Calculations on PbHg2ZnSe4 (Pm) with optB88-vdW yield a volume per atom of 31 Å3/atom.

Calculations on Ni3Pt4Co3Mn2 (P2/m, #10) with PBEsol yield a volume per atom of 12 Å3/atom.

Calculations on wurtzite zinc telluride with r2SCAN yield a conduction-band effective mass of 0.11 m0. As measured, ZnTe (phase not stated) has an electron mass of 0.124 m_e (1.5 K, polaron mass).

With rMS-RPBEl, we obtain for Ba3Nb2TiO9 (P-3m1) (at 10 GPa) a near-Fermi-level density of states (DOS, window half-width ≈ 0.4 eV) of 0.219 states/eV per atom.

With rev-vdW-DF2, we obtain for carbon ditelluride (CTe2) (P-3m1, #164) a calculated band gap of 0.0 eV.

Calculations on Zn2Co2Ce3 (C2/m, #12) with MVS yield a near-Fermi-level density of states (DOS, window half-width ≈ 0.2 eV) of 1.501 states/eV per atom.

Calculations on tetradymite-type Bi2Se2Te (biaxially strained by +4.5% in the (11-20) plane, cell otherwise fixed) with r2SCAN+D3(BJ) yield a calculated minimum direct band gap of 1.113 eV. When unstrained Bi2Se2Te (alloy, R-3m) is measured, the band gap is 0.25 eV (ARPES at 10-80 K).

With PBEsol, we obtain for La12Ga3Al (P4/mmm) a near-Fermi-level density of states (DOS, window half-width ≈ 0.4 eV) of 1.139 states/eV per atom, a polycrystalline shear modulus in the Voigt-Reuss-Hill approximation of 22.73 GPa, an isotropic Young's modulus in the Voigt–Reuss–Hill (VRH) scheme of 58.39 GPa, an elastic stiffness c11 of 66.54 GPa, an elastic stiffness c12 of 35.22 GPa and an elastic stiffness c13 of 34.55 GPa.

Calculations on RhGa2Al6 (P-62m) with MACE-MPA-0 (machine-learned potential) yield a ΔHf of -0.3 eV atom⁻¹.

Calculations on Al4GaIn3SbAs7 (Pm, #6) with LDA yield a calculated band gap of 0.0 eV.

With MACE-MPA-0 (machine-learned potential), we obtain for Sr3AsClBr2 (P4/mmm) a bulk modulus K of 30 GPa.

With MS0, we obtain for Cd6Sr2RaAs6 (P-31m, #162) a volume per atom of 27 Å3/atom.

Calculations on CuBiO2 (R-3m, #166) with HSE06 yield a Debye temperature derived from elastic moduli of 238.1 K.

Calculations on SnPb4S3Se2 (I4/mmm, #139) (under biaxial strain of +1.2% in the (110) plane) with r2SCAN yield a lattice strain Δd/d0 of the (110) planes of -0.264 %.

Calculations on Hg3Cd2S2Se3 (Cm, #8) (under biaxial strain of -2.4% in the (100) plane) with N12 yield a calculated band gap of 0.0 eV.

Calculations on C15 Zn2Zr with r2SCAN yield a volume per atom of 16 Å3/atom. Experimentally, it has a volume of 16.86 Å³/atom (diffraction).